We ran DD-RSH-CAM on La2STeH2 (P-3m1) (+3% uniaxial strain along [1-100]) and found that its calculated band gap is 2.6 eV. When platinum hafnium molybdenum sulfide (PtHfMoS6) (P3m1) is calculated with rMGGAC, the calculated band gap is 0.0 eV. When TiZr2Cu intermetallic (P4mm) is calculated with r²SCAN, the calculated band gap is 0.0 eV. We ran PBEsol on SrNb2O6 (P-31m) (-2.4% biaxial strain in the (0001) plane) and found that its calculated band gap is 3.8 eV. In the lab, unstrained SrNb2O6 (P21/c) shows a band gap of 4.18 eV (powder, UV-vis diffuse reflectance absorption edge). We ran r2SCAN+SOC on holmium potassium selenide (HoKSe2) (R-3m) (on the lattice of HoTlSe2) and found that its calculated band gap is 0.8 eV. When CdZnTe2 (Pna21) (-3.6% uniaxial strain along [001], other dimensions held) is calculated with BLYP+D3(BJ), the calculated band gap is 1.1 eV. We ran HSE12s on Be3Zn2CdSe3Te3 (Cm) and found that its calculated band gap is 1.8 eV. When barium zinc sulfide (Ba2ZnS3) (Pnma) (-0.8% biaxial strain in the (001) plane) is calculated with HISS, the calculated band gap is 3.3 eV. Measurements on unstrained Ba2ZnS3 (Pnma) find a band gap of 3.18 eV (powder, optical absorption spectrum). We ran SCAN+rVV10 on Al3B5N5Sb3 (P3m1) and found that its calculated band gap is 0.0 eV. When Mg2CdS2Te (Cmc21) is calculated with CAM-B3LYP, the calculated band gap is 5.7 eV. We ran M06-HF on Al2PSb (P1) and found that its calculated band gap is 5.3 eV. We ran PBEsol on K2AuCuTe2 (C2/m) and found that its calculated band gap is 1.2 eV. When Ga6P2AsSb3 (P3m1) (+1% biaxial strain in the (0001) plane) is calculated with HSE06, the calculated band gap is 0.3 eV. When AgLi2PSe4 (I-42m) is calculated with SCAN0, the calculated band gap is 3.4 eV. When BaYSe2H (P4/mmm) is calculated with HSE06, the calculated band gap is 2.4 eV. We ran DD-PBE0 on cubic potassium niobate (+3% uniaxial strain along [001], other dimensions held) and found that its calculated band gap is 2.6 eV. We ran HSE06 on HfMnIrGe (F-43m) and found that its calculated band gap is 1.1 eV. We ran HSE06 on InSnSb (P63mc) and found that its calculated band gap is 0.0 eV. We ran vdW-DF2 on LaFAt2 (R3m) and found that its calculated band gap is 1.9 eV. When ordered In1.5Al0.5NAs (Pmm2) (on the lattice of In3AlN2P2) is calculated with HSE06, the calculated band gap is 0.0 eV. When TiWMn (I4mm) (-1% biaxial strain in the (110) plane) is calculated with LDA, the calculated band gap is 0.0 eV. We ran PBEsol+SOC on RhCo3Ni2Al6 (I4/mmm) and found that its calculated band gap is 0.0 eV. We ran PBEsol on chromium bismuth telluride (CrBiTe2) (R-3m) (at 1.5 GPa) and found that its calculated band gap is 0.0 eV. We ran HSE06 on W2NbSe4Te2 (P3m1) and found that its calculated band gap is 0.0 eV.